PdGa7 (Fm-3m, cubic) was studied in DFT (r2SCAN), where its E_form equals 0.0 eV per atom.
Y4CuZn (P4/mmm) was studied in hybrid DFT (HSE06), where its mean density of states in a window of roughly ±0.2 eV centred on EF equals 0.703 states/eV per atom, its modulus of rigidity (Hill average) equals 35.45 GPa, its Young's modulus (Voigt–Reuss–Hill average) equals 86.93 GPa, its elastic stiffness c11 equals 104.4 GPa, its elastic stiffness c12 equals 28.20 GPa and its elastic stiffness c13 equals 31.19 GPa.
Within hybrid DFT (HSE06), SrCoSi (P4/nmm) is found to have a theoretical E_gap of 0.0 eV.
Mo2PdIr5 (Amm2, orthorhombic) was studied in DFT (PBEsol), where its K0 equals 349 GPa.
Within DFT (PBEsol), HfSe2 (Fddd) is found to have an E_form of -1.3 eV per atom.
Within B1WC, Mg3ZnTe4 (Pmm2, orthorhombic) is found to have a theoretical E_gap of 2.8 eV.
Within DFT (r2SCAN), SrCaN4 (C2, monoclinic) (uniaxial strain ε = -1% along [010]) is found to have an a of 6.475 angstrom, a lattice parameter b of 3.989 angstrom, a length of lattice vector c of 6.681 angstrom, a crystallographic density Dx of 3.636 g/cm³, a mean distance to the closest neighbouring atom of 1.614 angstrom and a distance from calcium to the closest atom in its first coordination shell of 2.308 angstrom.
Within hybrid DFT (HSE06), Ba3SrNb2O9 (P-3m1) is found to have an average volume per atom of 16 A^3/atom. Experimentally, Ba3SrNb2O9 (P63/mmc) has a volume of 16.33 Å³/atom (diffraction).
IrPt2Sn (P4/mmm, tetragonal) was studied in DFT (r2SCAN) (remark: without LO-TO splitting), where its highest phonon wavenumber at q = 0 (without LO–TO splitting) equals 187 cm^-1.
Within r2SCAN+D3(BJ), SnGeSSe3 (P3m1, trigonal) is found to have an E_form of -0.3 eV per atom.
LaCo2Ga (R-3m, rhombohedral) was studied in MACE-MPA-0 (machine-learned potential) (remark: doubtful: it relaxed to a cell whose proportions differ from the given one's by over 8%), where its modulus of rigidity (Hill average) equals 37.11 GPa, its Young's modulus (Voigt–Reuss–Hill average) equals 97.12 GPa, its elastic stiffness c11 equals 192.0 GPa, its elastic stiffness c12 equals 77.94 GPa, its elastic stiffness c13 equals 42.94 GPa and its elastic stiffness c33 equals 101.5 GPa.
Ba2Mg2Bi2O (P6_3/mmc, hexagonal) was studied in hybrid DFT (HSE06), where its theoretical direct band gap equals 1.343 eV.
GaAl4As5 (I-4m2, tetragonal) was studied in PET-OMAD-S (machine-learned potential), where its K0 equals 67 GPa.
Mn5SbAs4 (Immm, orthorhombic) was studied in DFT (PBEsol), where its average volume per atom equals 17 A^3/atom.
Ru2W3C2N3 (P-6m2, hexagonal) was studied in SCAN, where its mean density of states in a window of roughly ±0.2 eV centred on EF equals 0.514 states/eV per atom, its spin polarization near the Fermi level equals 33.03 % and its highest spin moment of any atom equals 0.820 μ_B.
Within PET-OMat-S (machine-learned potential), LaAuSn (P6_3mc, hexagonal) is found to have a lowest ω_opt(Γ) (< 0 if imaginary) of 47.99 cm^-1.
W2P (I4/mcm, tetragonal) (at the lattice parameters of W2B) was studied in hybrid DFT (HSE06), where its lowest ω_opt(Γ) (< 0 if imaginary) equals 151.6 cm^-1.
Pb2GeSn (R-3m, rhombohedral) was studied in PET-OMat-S (machine-learned potential) (remark: without LO-TO splitting), where its highest phonon wavenumber at q = 0 (without LO–TO splitting) equals 216 cm^-1.
Within mBEEF, ZnAl2O4 spinel (Fd-3m) (-0.75% uniaxial strain along [111]) is found to have an energy relative to the unstrained structure of 0.710 meV per atom and a stress along the uniaxial loading direction (positive for tension) of -2.753 GPa.
Within DFT (PBEsol), Ga4NSb2As (I-42m, tetragonal) is found to have a theoretical E_gap of 0.0 eV.
Ca4YScS6 (C2/m) (on the lattice of Ca4YScSe6) was studied in DFT (PBEsol), where its mean density of states in a window of roughly ±0.4 eV centred on EF equals 0.397 states/eV per atom.
Within PET-OMat-S (machine-learned potential), YRuGeSi2 (Fmm2, orthorhombic) is found to have an average volume per atom of 18 A^3/atom.
fluorite-type cobalt disilicide (shear strain of +6.75% between the [110] and [001] directions) was studied in hybrid DFT (HSE06), where its theoretical E_gap equals 0.0 eV.
Within MACE-MPA-0 (machine-learned potential), LaPt2Al2 (I4/mmm, tetragonal) is found to have a K0 of 102 GPa.
Within hybrid DFT (HSE06), CoSnCl6 (R-3, rhombohedral) is found to have a directionally averaged hole effective mass (harmonic mean) of 3.400 mₑ and a highest spin moment of any atom of 2.651 μ_B.
Within MACE-MPA-0+D3(BJ) (machine-learned potential), Tl3Ga3SeS2Te3 (P1, triclinic) (remark: without LO-TO splitting) is found to have a highest phonon wavenumber at q = 0 (without LO–TO splitting) of 308 cm^-1.
Within N12-SX, NbMoSeTe3 (P3m1, trigonal) is found to have a total magnetic moment per atom of 0.1 Bohr magnetons per atom.
Within BEEF-vdW, TiWCu (P4/nmm, tetragonal) ((110) biaxial strain, ε = +3.6%) is found to have a mean density of states in a window of roughly ±0.2 eV centred on EF of 0.575 states/eV per atom, an energy relative to the unstrained structure of 33.06 meV per atom and a direction-averaged in-plane stress σip (positive for tension) of 9.199 GPa.
Within hybrid DFT (HSE06), NbAl (P213) is found to have an average volume per atom of 17 A^3/atom.
Cs2PbCl4Br2 (I4/mmm, tetragonal) was studied in MS-PBEl, where its E_form equals -1.3 eV per atom.
EuMnSbF (Pmmn, orthorhombic) was studied in DFT (PBEsol), where its lowest ω_opt(Γ) (< 0 if imaginary) equals 59.24 cm^-1.
Within r2SCAN+rVV10, LaMn2Ga2 (I4/mmm) (remark: not the ground state) is found to have a mean density of states in a window of roughly ±0.2 eV centred on EF of 0.587 states/eV per atom, a spin polarization near the Fermi level of 17.41 % and a highest spin moment of any atom of 3.981 μ_B.